Compound & Space group & measured & Functional & Result \\
\hline
Tl5Cd2Te5 & C2/m & - & r2SCAN+rVV10, from the Fermi surface & mean free-carrier plasma frequency ωpl 2.18 eV \\
ilmenite-type CaSnO3(0001) slab & - & CaSnO3 (Pnma): ionisation energy = 8.305 eV (film, 12 nm, in situ UPS) & DFT-r2SCAN & ionization potential 4.40 eV \\
Fe19Si12O48 & P-1, no. 2 & - & r2SCAN+U & volumetric mass density 4.13 g/cc; decomposition energy (negative if stable) 41 meV per atom \\
Sb3Te2S2 & C2/m, no. 12 & - & r2SCAN+rVV10 & formation energy -0.09 eV/atom \\